formula	symmetry	system	experiment	functional	remark	result
tetragonal Ag2YNa	P4/nmm	-	-	r2SCAN+rVV10	-	bulk modulus B 26 GPa
orthorhombic YB2C	Pbam	-	-	DFT-r2SCAN	-	volume per atom 10.8 Å^3/atom
triclinic TcNb10UBi4O36	P-1	-	-	DFT-r2SCAN	-	bulk modulus B 83 GPa
rhombohedral Co2O3 (0001)	R-3c	without spin polarization	-	r2SCAN+U	-	γ_surf 2.26 J/m^2
Sc3MgN	Pm-3m	-	-	r2SCAN+rVV10	-	net spin moment 0.00 μ_B/atom
α-MoB	-	-	density = 8670 kg/m³ (tetragonal)	DFT-r2SCAN	-	ρ_calc 8.61 g/cm^3; signed distance to the hull of all other phases (positive above) -107 meV atom⁻¹; cohesion energy 6.44 eV/atom; Fermi-level density of states 0.31 per eV per atom
C15 W2Hf (331)	Fd-3m	-	-	DFT-PBEsol	-	γ_surf 3.45 J/m^2
Al12O17	Cm	-	-	DFT-r2SCAN	-	formation energy per atom -3.12 eV/atom
monoclinic Bi3Se2S2	C2/m	-	-	r2SCAN+rVV10	-	net spin moment 0.00 μ_B/atom
trigonal Sn2Ti6O	P-3m1	-	-	DFT-r2SCAN	the magnetic order is undecided	largest local moment 0.22 μ_B; saturation magnetic polarisation J_s 0.00 T; abs((N_↑ − N_↓)/(N_↑ + N_↓)) at E_F 0.00 %; energy change from FM to the most stable non-FM ordering -2 meV per magnetic atom
hcp Pt	P63/mmc	-	Pt (Fm-3m): density = 21.45 g/cm³ (pure), cohesive energy = 5.85 eV per atom (298 K)	DFT-r2SCAN	-	ρ_calc 21.02 g/cm^3; cohesion energy 5.62 eV/atom; Fermi-level density of states 1.564 per eV per atom
hexagonal Be	P63/mmc	face: (0 0 1)	Be (hcp, P63/mmc): mean surface energy = 1 J/m²	r2SCAN+rVV10	-	area-weighted mean surface energy from the Wulff construction 1.89 J/m^2; percentage of total facet area from the dominant form in the equilibrium morphology 45 %; ECS flatness 1; elongation of the equilibrium crystal shape 1.07; Wulff shape sphericity Ψ 0.93; formation energy E_f of 5 nm NPs 0.152 eV/atom
Zr2AsN2	P-3m1	-	-	DFT-r2SCAN	-	shear modulus 49 GPa; E-modulus 132 GPa
KTiO2(OH)·H2O	P1	(110) surface	-	DFT-r2SCAN	-	γ_surf 0.28 J/m^2
orthorhombic WNb2O8	Pmmn	-	-	DFT-HSE06	-	computed smallest direct band-gap energy E_g,dir 3.57 eV
orthorhombic UO2Cl2	Pnma	-	volume = 20.99 Å³/atom (diffraction)	r2SCAN+rVV10	-	volume per atom 20.7 Å^3/atom
tetragonal Al16Re16Si15As	P4mm	-	-	DFT-r2SCAN	-	volume per atom 13.5 Å^3/atom
rhombohedral Zn8Cd7GdSbTe7Se8	R3m	-	-	r2SCAN+rVV10	-	formation energy per atom -0.66 eV/atom
tetragonal Al7La7BaLi16SiO32	I-4	-	-	an estimate of Ce³⁺'s light (PBEsol ΔSCF and a learned potential's force constants, scaled to measurement)	-	predicted energy of the 5d–4f luminescence of Ce³⁺ 3.05 eV
orthorhombic MoBaO4	Pnma	-	MoBaO4 (I41/a): formation enthalpy = -1507.5 kJ/mol (298 K)	r2SCAN+U	-	formation energy per atom -2.62 eV/atom
monoclinic Sc5MgLu5SiO18	Cm	-	-	r2SCAN0	-	formation energy per atom -3.69 eV/atom
monoclinic HgCu2SiSe3S	Cm	-	-	DFT-HSE06	-	computed E_gap 1.11 eV
orthorhombic CdSb2O6	Pnma	-	-	r2SCAN+rVV10	-	shear modulus 78 GPa; E-modulus 201 GPa
monoclinic NiCo2W2TaB3 (001)	P21/c	without spin polarization	-	DFT (LDA)	-	γ_surf 4.06 J/m^2